Task: estimate the LDA result for the Sr2SnSb2(100) surface (space group #127) (16.4 Å slab) (remark: doubtful).
Answer: density of states N(E) averaged over approximately EF ± 0.2 eV 0.311 states/eV per atom

Task: estimate the LDA result for the PtNi4Cu4(100) surface (space group #139) (15.2 Å slab).
Answer: density of states N(E) averaged over approximately EF ± 0.2 eV 1.250 states/eV per atom, degree of spin polarisation around EF -29.27 % and maximum atom-resolved spin moment 0.543 μ_B

Task: estimate the PBEsol result for the BaPtAuBi2(100) surface (space group #11) (10.0 Å slab).
Answer: work function 3.7 eV

Q: What does optPBE-vdW give for a neutral Pt-on-Hf antisite in Hf2Pt9Bi (space group P4/mmm) (24-atom cell)?
A: The density of states N(E) averaged over approximately EF ± 0.4 eV is 0.613 states/eV per atom.

Q: What does optB88-vdW give for the RbLaSe2(11-20) surface (space group #166) (4.4 Å slab)?
A: The E_vac − E_CBM is 2.0 eV.

Task: estimate the HSE06 result for the Y3RhPd2In2Sn(010) surface (space group #38) (19.7 Å slab) (remark: doubtful: it includes the strain energy of another functional's geometry).
Answer: surface energy σ 1.4 J/m2

Task: estimate the r2SCAN result for strontium incorporated on the potassium sublattice in KBa2O6I (space group #148) (on 1 of 4 sublattice sites).
Answer: calculated largest energy gap near the Fermi level 3.213 eV and calculated occupied-unoccupied gap 0.000 eV

Task: estimate the PET-OMat-S (machine-learned potential) result for Ba4Zn2N2AsP (space group #6).
Answer: mean atomic volume 26 Å³/atom

Task: estimate the MACE-MPA-0 (machine-learned potential) result for a sheet of MgSnO2 (space group Pmm2) (1 layer) (remark: doubtful: it includes the strain energy of another functional's geometry).
Answer: enthalpy of formation -1.9 eV atom⁻¹

Q: What does MS-B86bl give for a film, in (110) orientation, of ScSbSe (thickness ≈ 11 Å, indices referred to the ordered cell)?
A: The density of states N(E) averaged over approximately EF ± 0.2 eV is 0.418 states/eV per atom.

Task: estimate the r2SCAN+D4 result for MgAg2SiTe3S (space group #8) (remark: doubtful: it includes the strain energy of another functional's geometry).
Answer: alloy formation enthalpy from the I-42m parent compounds MgAg2SiTe4 and MgAg2SiS4 20.26 meV atom⁻¹

Q: What does OFR2 give for a neutral hafnium vacancy defect (site 1 of 2) in Hf2ZrN2 (space group #160) (35 atoms/cell) (remark: doubtful: the average over energy may be far from the value at the Fermi level itself, and can even change the other way)?
A: The density of states N(E) averaged over approximately EF ± 0.4 eV is 0.551 states/eV per atom.

Q: What does PBEsol give for a film, in (0001) orientation, of Pt2In3 (approximately 11 Å thick, with Sn on the outermost In sites)?
A: The work function is 4.3 eV.

Task: estimate the DD-RSH-CAM result for BaMnWO6 (space group P312).
Answer: calculated largest energy gap near the Fermi level 4.339 eV, calculated occupied-unoccupied gap 4.339 eV and maximum atom-resolved spin moment 3.288 μ_B

Task: estimate the PBEsol result for the Sr3Au2Sn(101) surface (space group #123) (10.8 Å slab).
Answer: surface energy σ 0.8 J/m2

Task: estimate the HSE06 result for the ordered In0.75Ga0.25P0.25As0.75(010) surface (space group #8) (6.3 Å slab).
Answer: calculated smallest valence-to-conduction band gap at the same k-point 1.360 eV

Q: What does N12-SX give for HfZr2S6 (space group #148)?
A: The calculated smallest valence-to-conduction band gap at the same k-point is 2.407 eV.

Task: estimate the PET-OMAD-S (machine-learned potential) result for infinite-layer CaCuO2.
Answer: bulk modulus B 130 GPa
Experiment gives it a bulk modulus of 96 GPa.

Task: estimate the PBEsol result for Pd substituting for Al in B2 NiAl (space group Pm-3m) (1 in 16).
Answer: density of states N(E) averaged over approximately EF ± 0.4 eV 0.456 states/eV per atom

Q: What does r2SCAN give for VGa2O4 (space group #74)?
A: The lattice parameter a is 5.734 Å, the lattice constant b is 6.031 Å and the c lattice constant is 8.429 Å.

Task: estimate the r2SCAN result for germanium incorporated on the gallium sublattice in Ga2Al (space group #123) (on 1 of 36 sublattice sites).
Answer: lattice parameter a 2.893 Å, c lattice constant 6.340 Å, avg. dopant–NN distance (9 neighbors) 2.809 Å and ΔV/V (per-atom volumes) -0.009 %

Task: estimate the TASK result for LaSAt (space group #166).
Answer: calculated largest energy gap near the Fermi level 3.350 eV and calculated occupied-unoccupied gap 3.350 eV

Q: What does HSE06 give for calcium incorporated on the platinum sublattice (site 3 of 3) in platinous sulfide (space group #84) (12.5% Ca-doped)?
A: The calculated largest energy gap near the Fermi level is 1.605 eV and the calculated occupied-unoccupied gap is 1.605 eV.
In the lab, undoped PtS (P42/mmc) shows an optical gap of 0.8 eV (300 K, direct).

Task: estimate the r2SCAN result for AgIn4 (space group I4/m).
Answer: enthalpy of formation 0.0 eV atom⁻¹

Q: What does AM05 give for tantalum(II) oxide (space group #221) (remark: doubtful: it includes the strain energy of another functional's geometry)?
A: The enthalpy of formation is -2.0 eV atom⁻¹.

Q: What does HSE06 give for nickel incorporated on the lithium sublattice in a sheet of LiH2N (8.33% Ni-doped) (remark: doubtful)?
A: The ionization potential is 4.7 eV.

Q: What does AM05 give for hafnium incorporated on the copper sublattice in Pt7Cu (space group #225) (on 1 of 4 sublattice sites) (remark: doubtful)?
A: The density of states N(E) averaged over approximately EF ± 0.4 eV is 1.090 states/eV per atom.

Q: What does OFR2 give for L21 TiCo2Al?
A: The net magnetic moment μ is 0.2 Bohr magnetons per atom.
As measured, TiCo2Al (Fm-3m) has a saturation moment per atom of 0.185 μB.

Q: What does PBEsol give for Y6N5F (space group #12)?
A: The density of states N(E) averaged over approximately EF ± 0.4 eV is 0.203 states/eV per atom, the G_Hill is 108.6 GPa, the Young's modulus E in the Hill approximation is 263.0 GPa, the Poisson's ratio (Voigt–Reuss–Hill average) is 0.211, the longitudinal acoustic velocity (polycrystalline average) is 7.027 km/s and the polycrystalline shear wave velocity is 4.252 km/s.

Task: estimate the HSE06 result for bromine incorporated on the sulfur sublattice (site 3 of 4) in PbSn3S4 (space group #6) (on 1 of 16 sublattice sites) (remark: doubtful: it includes the strain energy of another functional's geometry).
Answer: substitution energy E_sub 0.6 eV

Q: What does PET-OMAD-S (machine-learned potential) give for MoRuAl4 (space group #65)?
A: The enthalpy of formation is -0.4 eV atom⁻¹.

Q: What does PET-MAD-S 1.6 (machine-learned potential) give for the CsAcS2(11-20) surface (space group #160) (6.6 Å slab)?
A: The surface energy σ is 0.7 J/m2.